Simulation summary

Formula; Space group; System; experiment; Theory; Result
AlMgB4; Immm; -; -; rev-vdW-DF2; near-Fermi-level density of states (DOS, window half-width ≈ 0.4 eV) 0.135 states/eV per atom
rock-salt ZrN; Fm-3m; -; shear modulus = 160 GPa, Young's modulus = 500 GPa (cubic), C11 = 471 GPa (295 K, neutron scattering), C12 = 88 GPa (rock salt), C44 = 138 GPa (295 K, neutron scattering); PBEsol; "near-Fermi-level density of states (DOS, window half-width ≈ 0.4 eV) 0.326 states/eV per atom; G_VRH 159.3 GPa; VRH-averaged elastic modulus E 399.5 GPa; C11 580.0 GPa; C12 115.8 GPa; C44 123.3 GPa"
B2 CuY; -; neutral point defect Cu_Y, periodic cell with 32 atoms; -; r²SCAN; near-Fermi-level density of states (DOS, window half-width ≈ 0.4 eV) 0.648 states/eV per atom
AlIn2NAs2; Imm2; -; -; LDA; near-Fermi-level density of states (DOS, window half-width ≈ 0.4 eV) 0.092 states/eV per atom